First-principles data

C13H12N2O3 [P-1] by HSE06 → calculated minimum direct band gap 4.12 eV, calculated Eg^SOC 4.02 eV
K2LaBiTe4 [P2/m] by r2SCAN+rVV10 → VBM-referenced center of mass of the occupied Bi 6s partial DOS -10.22 eV, 6p-projected electron count per Bi site in the occupied bands 2.4, 5s-projected electron count per Te site in the occupied bands 1.8, VBM-referenced center of mass of the occupied Te 5s partial DOS -9.66 eV, 5p-projected electron count per Te site in the occupied bands 4.8, VBM-referenced center of mass of the occupied Te 5p partial DOS -1.17 eV
monoclinic NbPtSe4 [Cm] by r2SCAN+rVV10 → niobium electric field gradient (Vzz) -6.72 ×10²¹ V/m², EFG asymmetry (Nb) 0.03, absolute value of eQV_zz/h at the niobium nucleus 52.0 MHz, maximum niobium nuclear quadrupole resonance (NQR) frequency 8.66 MHz
orthorhombic Sc2Zn3In [Fmmm] by r²SCAN → saturation magnetic polarisation Js 0.076 T, P(EF) 14 %
cubic ScZrAgIn [F-43m] by r²SCAN → plasma frequency ωp 2.57 eV, RMS Fermi velocity 3.37 ×10⁵ m/s, product of electrical resistivity ρ and carrier mean free path λ 29.2 ×10⁻¹⁶ Ω m², spin polarisation of the current -63 %
hexagonal Nb4SnB2As [P-6m2] by r²SCAN → L* 75, a* coordinate in CIELAB color space 3, yellowness (b*) 2, CIELAB chroma 3
SnRuSbO6 [P42nm] by r²SCAN → ab-plane hole mass 2.5 m0
hexagonal Zr2Ga [P-62m] by r²SCAN → volume 21 Å³ per atom; vs expt.: Zr2Ga (I4/mcm): volume 20.39 Å³/atom (diffraction)
triclinic C7H12Cl3NO4S [P-1] by r2SCAN+rVV10 → energy separation between the two highest valence bands 0.01 eV
tetragonal Hf3ZrPd2 [P4mm] by r²SCAN → N(EF) including spin-orbit coupling 0.58 per eV per atom
Na3SmBr6 [R-3] by HSE06 (remark: 4f levels left out) → calculated minimum direct band gap 5.70 eV
monoclinic CsAgNpBr5 [C2/c] by r2SCAN+U → volume 40 Å³ per atom
cubic Cu6CrO8 [Pm-3] by r2SCAN+U → E(VB) − E(VB−1) in the spin channel of the valence-band maximum 0.10 eV
monoclinic Tl2CdNpS4 [P2/m] by HSE06 → calculated band gap Eg 1.7 eV
rhombohedral KTl2Rh3F12 [R-3m] by HSE06 → calculated minimum direct band gap 3.25 eV, calculated Eg^SOC 3.14 eV, calculated direct gap Eg,dir with spin-orbit coupling included 3.14 eV
monoclinic Hf2CoIn [C2/m] by r²SCAN → unscreened free-electron (Drude) plasma energy 3.59 eV, smallest principal value of unscreened ħω_p 2.06 eV, first (lowest) plasmon energy 15.69 eV, solar-weighted absorptance of an optically thick sample 43 %, daylight transmission at 10 nm thickness 27 %, hyperbolic spectral bandwidth Δ(ħω) 0.00 eV
monoclinic Ag2CuPtO4 [P2/m] by r²SCAN → absolute local spin moment on Cu including SOC 0.54 μ_B
trigonal YInSe3 [P3m1] by r2SCAN+rVV10 → bulk-to-shear modulus ratio 2.14, longitudinal sound velocity 3.38 km s⁻¹, transverse speed of sound 1.81 km s⁻¹, average elastic wave velocity vm 2.02 km s⁻¹, Debye temperature θD 197 K, minimum lattice thermal conductivity 0.42 W/(m K)
tetragonal Ca2ScPd3 [P4/mmm] by r²SCAN → optical absorption per unit volume of a small spherical particle in water between 400 and 700 nm 38 μm²/μm³, optical absorption per unit volume of a small spherical particle in water between 700 and 1350 nm 4.3 μm²/μm³
rhombohedral Cs6CaCl8 [R-3] by r2SCAN+rVV10 → shortest Ca–Cl bond length 2.75 Å, shortest Cs–Cl bond length 3.42 Å
tetragonal Sr2CuZn3Sn4 [P-4m2] by r²SCAN → N(EF) including spin-orbit coupling 0.29 per eV per atom
Ti5Ge2Si2 [Cmce] by r²SCAN (remark: elastically unstable) → mass density 5.13 g/cm3
Ni3AgSb8 [R-3] by r²SCAN → 450 nm reflectance 64 %, 550 nm reflectance 67 %, 633 nm reflectance 66 %, 650 nm reflectance 65 %
rhombohedral K2Pd3PtSe6 [R-3m] by r2SCAN+rVV10 → E_f -0.7 eV per atom